DFT results

formula & space group & case & theory & remark & result & experiment \\
\hline
beta-tritin tetranitride & P6_3/m & -2% isotropic strain within the (11-20) plane & DFT-PBE & - & volume 16.8 Å³ per atom & - \\
NbWTa2Se8 & P3m1 & pressure: 6 GPa & PW91 & - & density of states within about 0.4 eV of the Fermi level 0.524 states/eV per atom & - \\
LaCrGe3 & P63/mmc & +3% uniaxial strain along [11-20], other dimensions held & DFT (r2SCAN) & - & density of states within about 0.2 eV of the Fermi level 0.432 states/eV per atom; spin polarisation near the Fermi level 41.20 %; largest spin moment on one atom 2.445 μB & unstrained LaCrGe3 (hexagonal BaNiO3-type, P63/mmc): ordered moment = 1.25 μB (for Cr) \\
manganese ditelluride (MnTe2) & Pa-3 & - & hybrid DFT (HSE06) & - & calculated band gap 0.00 eV & - \\
titanium disulphide (TiS2) & P-3m1 & - & PBE+D3(BJ) & - & volume 17.9 Å³ per atom & volume = 19.14 Å³/atom (diffraction) \\
NaAu2 & Fd-3m & -0.5% isotropic strain within the (001) plane & DFT-PBEsol & - & lowest optical phonon at the zone centre (negative if imaginary) 51.62 cm⁻¹ & - \\
Hf4Sn3 & P6/mmm & - & PET-OMat-S (machine-learned potential) & - & energy of formation -0.07 eV per atom & - \\
LiVS3 & R3c & - & PET-MAD-S 1.6 (machine-learned potential) & - & energy of formation -0.94 eV per atom & - \\
Pt3Se4S2 & R3 & -2% isotropic strain within the (0001) plane & PBE+D3(BJ) & doubtful & density of states within about 0.2 eV of the Fermi level 0.147 states/eV per atom & - \\
Cd3Se2Te & P6_3mc & - & DFT-PBEsol & - & energy of formation -0.48 eV per atom & - \\
fcc gold & - & - & DFT-PBE & - & bulk modulus 140 GPa & bulk modulus = 173.2 GPa (300 K) \\
RbPb2I5 & I4/mcm & +2.25% biaxial strain in the (110) plane & DFT-PBEsol & - & strain normal to the (110) plane -0.850 % & - \\
BSb & F-43m & - & GW (G0W0@PBE) & - & calculated smallest direct gap 3.324 eV & - \\
orthorhombic strontium zirconium trioxide & Pnma & -1.5% [010] uniaxial strain & DFT-PBEsol & doubtful & hole mass (harmonic mean over directions) 2.996 m_e & - \\
WNb3S7Se & P3m1 & at 3 GPa & rev-vdW-DF2 & - & volume 18.4 Å³ per atom & - \\
SrPbRu2O6 & Pmma & Pmma ordering, 33% unlike pairs & r2SCAN+rVV10 & - & density of states within about 0.4 eV of the Fermi level 0.319 states/eV per atom; spin polarisation near the Fermi level -75.49 %; largest spin moment on one atom 1.125 μB & - \\